Simulation summary

We ran DFT (r2SCAN) on Nb3V2W4 in P-3m1 and found that its volume per atom is 15.9 Å3/atom.
We ran DFT (r2SCAN) on CaLaPtSi3 in Fmmm and found that its volume per atom is 21.4 Å3/atom.
We ran DFT (r2SCAN) on Sc5AuAl4 in P4/mmm and found that its volume per atom is 19.3 Å3/atom.
When Ca2Mn2Si3O12 in I41/acd is calculated with r2SCAN+U, the volume per atom is 10.8 Å3/atom.
When ZrTa2AlC2 in P63/mmc is calculated with DFT (r2SCAN), the volume per atom is 13.9 Å3/atom.
We ran r2SCAN+rVV10 on Ba3CeMnS6 in R-3c and found that its volume per atom is 26.0 Å3/atom.
In the lab, C5HN7 (P21/c) shows a volume of 13.26 Å³/atom (100 K, diffraction). We ran r2SCAN+rVV10 on C5HN7 in P21/c and found that its volume per atom is 12.8 Å3/atom.
We ran DFT (r2SCAN) on Ca5Mg4 in C2/m and found that its volume per atom is 32.9 Å3/atom.